Simulation summary

According to HSE06, Al3B2P3As2 (R3m, No. 160) has a calculated VBM–CBM gap of 1.2 eV.
According to PBEsol+D3(BJ), Mg3K2GeP4 (C222, No. 21) has a calculated VBM–CBM gap of 0.7 eV.
At the AM05 level, In3Hg2CdSb3S3 (Cm, No. 8) shows a mixing energy relative to CdInSbS and HgInSbS in the R3m structure of -1.335 meV atom⁻¹.
At the optB86b-vdW level, rock-salt tantalum carbide shows a calculated VBM–CBM gap of 0.0 eV.
At the r2SCAN level, Al2WO6 (aluminum tungsten oxide) (P-31m, No. 162) (-3.6% biaxial strain in the (0001) plane, other dimensions held) shows a calculated VBM–CBM gap of 3.2 eV.
At the r2SCAN level, the Ta-Nb-V compound Ta4Nb3V (P4/mmm, No. 123) shows a ρ(300 K) of 24 μΩ cm.
At the OFR2 level, the Y-Rh-Pd-Zn compound YRhPdZn (F-43m, No. 216) shows a formation energy per atom of -0.6 eV atom⁻¹.
At the r2SCAN level, beta-TaNO (-2% biaxial strain in the (001) plane) shows a total (electronic + ionic) dielectric constant of 24.
According to HSE06, BeBaAsH (P3m1, No. 156) has a volume per atom of 18 Å3/atom.
At the HSE06+D3(BJ) level, WNbS3Te (P3m1, No. 156) shows a formation energy per atom of -0.9 eV atom⁻¹.
According to r2SCAN, the Mg-Ta-Ir compound Mg3TaIr4 (P4/mmm, No. 123) has a volume per atom of 15 Å3/atom.
According to PBEsol, Ti3HfAl2C2 (titanium hafnium aluminum carbide) (P3m1, No. 156) has a volume per atom of 14 Å3/atom.
At the LDA level, Nb4S3Se5 (P3m1, No. 156) (-2.4% uniaxial strain along [1-100]) shows a density of electronic states g(E) within roughly 0.4 eV on either side of the Fermi level of 0.736 states/eV per atom.
At the BLYP level, the Mg-Hg-Rh-Ni compound MgHg3RhNi (C2/m, No. 12) shows a volume per atom of 22 Å3/atom.
At the HSEsol level, the Nb-Mo compound Nb3Mo2 (Fmmm, No. 69) shows a volume per atom of 16 Å3/atom.
At the N12 level, antiperovskite Sr3SnO (Pm-3m) (-1.2% biaxial strain in the (001) plane) (remark: without LO-TO splitting) shows a highest-frequency Γ mode without LO–TO splitting of 275 cm^-1.
According to PBEsol, RbLiCdF6 (rubidium lithium cadmium fluoride) (P312, No. 149) (remark: without LO-TO splitting) has a highest-frequency Γ mode without LO–TO splitting of 439 cm^-1.
According to PET-OMat-S (machine-learned potential), Ga3InP2Sb2 (R3m, No. 160) (remark: without LO-TO splitting) has a highest-frequency Γ mode without LO–TO splitting of 335 cm^-1.
At the r2SCAN level, K4InI3Br2 (C2/m) (+3% uniaxial strain along [010]) shows a longest center-to-vertex distance in the In coordination polyhedron of 3.555 angstrom and a mean strain normal to the load axis of -0.314 %.
According to PBEsol, SnSi9 (tin silicide) (I-4, No. 82) has an elastic constant C13 of 58.32 GPa, an elastic constant C33 of 143.5 GPa, an elastic constant C44 of 67.74 GPa, a Poisson's ratio (Hill) of 0.233, an empirical Vickers hardness estimate of 8.458 GPa and a longitudinal sound velocity v_l (polycrystalline) of 7.443 km/s.
According to PBEsol, SrGeF6 (strontium hexafluorogermanate) (R-3, No. 148) (remark: doubtful) has a directionally averaged hole effective mass (harmonic mean) of 8.302 m0.
At the PBEsol level, LaYP2 (lanthanum yttrium phosphide) (P4/mmm, No. 123) shows a density of electronic states g(E) within roughly 0.4 eV on either side of the Fermi level of 0.166 states/eV per atom, a G_H of 52.84 GPa, a modulus of elasticity (Hill average) of 130.7 GPa, a maximum phonon frequency at Γ (simulation cell) of 278.1 cm^-1, a mixing energy relative to LaP and YP in the Fm-3m structure of 47.56 meV atom⁻¹ and a Poisson's ratio (Hill) of 0.237.
At the PBEsol level, cubic tin dioxide (Pa-3, No. 205) shows a volume per atom of 11 Å3/atom. In experiments on SnO2 (P42/mnm), the volume is 11.91 Å³/atom (diffraction).
At the PBEsol level, MoWO6 (molybdenum tungsten oxide) (Cmm2, No. 35) shows a formation energy per atom of -2.1 eV atom⁻¹.